DFT results

Co2Pd2Ni3 (Imm2), (110) surface, 10.4 Å film by r2SCAN+rVV10 → work function 4.92 eV
In5GaP4Sb2 (#6), Al dopant on an In site (Al_In) (site 1 of 5), 1 in 10 by r2SCAN meta-GGA → substitution energy -0.45 eV
Cu2HgSiS4 (#31), Te dopant on a Hg site (Te_Hg), 1 in 4 by DFT (PBEsol) (remark: doubtful: the moment doesn't fit the electron count, so bands are partly filled on this k-mesh) → calculated gap between filled and empty levels 0.000 eV
L12 Ni3Fe (Pm-3m), Cu substituting for Ni, 1 in 24 by PET-OMat-S (machine-learned potential) → substitution energy 0.39 eV
Hf2Nb2TiC5 (#160), neutral vacant Nb site (Va_Nb) (site 1 of 2), 40-atom cell by r2SCAN meta-GGA → density of states within about 0.4 eV of the Fermi level 0.269 states/eV per atom
BeHgS2 (R3m), Ga substituting for Hg, 1 in 13 by r2SCAN+SOC (remark: doubtful: it includes the strain energy of another functional's geometry) → substitution energy -0.57 eV
TiIr6Rh (#225), Au dopant on a Rh site (Au_Rh), 1 in 4 by r2SCAN meta-GGA → substitution energy 1.77 eV
Ga8Te3Se3S2 (#8), neutral vacant S site (Va_S) (site 1 of 2), 32-atom cell, from the pure elements by HSE06+D3(BJ) (remark: doubtful: it includes the strain energy of another functional's geometry) → formation energy 3.58 eV
tetragonal GeP(110) surface, 12.5 Å film by HISS (remark: doubtful) → work function 4.58 eV
ScHCl (#166), ultrathin sheet, 1 layer by HSE06+D3(BJ) → calculated band gap 0.00 eV
BaAuNiSn2(100) surface (#129), 9.4 Å film by HSE06 hybrid DFT → work function 3.69 eV
Bi4Se3S5 (#8) by DFT-LDA → hole mass (harmonic mean over directions) 0.268 m_e
Sr3GeO(100) surface (#62), 14.2 Å film by PET-OMAD-S (machine-learned potential) → surface energy 0.50 J/m²
SrCa5V4O14 (#38) by PET-OMAD-S (machine-learned potential) → volume 11.3 Å³ per atom
Hf4NbC2N3 (#107), neutral vacant Nb site (Va_Nb), 50-atom cell, from the pure elements by PET-OMAD-S (machine-learned potential) → formation energy 4.67 eV
B2 FeAl, Ru dopant on a Fe site (Ru_Fe), 1 in 16 by r2SCAN meta-GGA (remark: doubtful) → lattice constant a 2.923 Å, change in volume per atom 7.749 %
In3Al5PAs7 (#6), neutral Al on the As site (Al_As) (site 7 of 7), 32-atom cell by DFT (PBEsol) → calculated gap between filled and empty levels 0.000 eV
Zr2Si (#140), Mg dopant on a Zr site (Mg_Zr), 1 in 16 by r2SCAN meta-GGA → density of states within about 0.4 eV of the Fermi level 0.608 states/eV per atom
K2Y4Cu4Se9 (#12) by HSEsol → calculated widest gap near the Fermi level 1.546 eV, calculated gap between filled and empty levels 1.546 eV
InGaF6 (#148) by r2SCAN+D3(BJ)-ATM → hole mass (harmonic mean over directions) 3.090 m_e
HfVS2Se2 (#12), ultrathin sheet, 1 layer by rVV10 → magnetic moment 0.18 μB per atom
BaSr2Zn4 (#71) by HSE06 hybrid DFT (remark: doubtful: it includes the strain energy of another functional's geometry) → formation energy -0.16 eV per atom
TiTa5Al2C4 (#164), Si dopant on a C site (Si_C) (next to 3 Ta and 3 Ti), 6.25% Si by N12 → density of states within about 0.4 eV of the Fermi level 0.270 states/eV per atom
K3MnH5 (I4/mcm), neutral H vacancy (1-fold site), 36-atom cell, from the pure elements by MACE-MPA-0 (machine-learned potential) (remark: not the ground state) → formation energy 0.83 eV
FeAl6 (Cmcm) by r2SCAN meta-GGA → lattice constant a 7.379 Å, lattice constant b 6.411 Å, lattice constant c 8.678 Å; vs observed: a = 7.437 Å (diffraction, on the paper's own axes)
Hf8Ru2CoRh (#139) by MVS → calculated band gap 0.00 eV
Ca6SnO8 (Fm-3m), H substituting for O (6-fold site), 1 in 16 by DFT (PBEsol) → calculated widest gap near the Fermi level 3.227 eV, calculated gap between filled and empty levels 0.000 eV
RaFeTeO6 (#149), neutral F interstitial (F_i), 27-atom cell by LDA+U → net spin moment of the cell 11 μB, largest spin moment on one atom 3.529 μB
fluorite-type AuAl2, Zr dopant on an Al site (Zr_Al), 1 in 32 by rev-vdW-DF2 (remark: doubtful: it includes the strain energy of another functional's geometry) → substitution energy 0.46 eV
Sc2RuSn(110) surface (#123), 9.1 Å film by HSE06 hybrid DFT → work function 3.95 eV
NbW2MoSe8 (#8), neutral vacant W site (Va_W) (site 1 of 2), 24-atom cell by GFN1-xTB (tight binding) → density of states within about 0.4 eV of the Fermi level 0.359 states/eV per atom
Sc4Zn3Al(11-20) surface (#166), 7.0 Å film by PET-OMAD-S (machine-learned potential) → surface energy 1.35 J/m²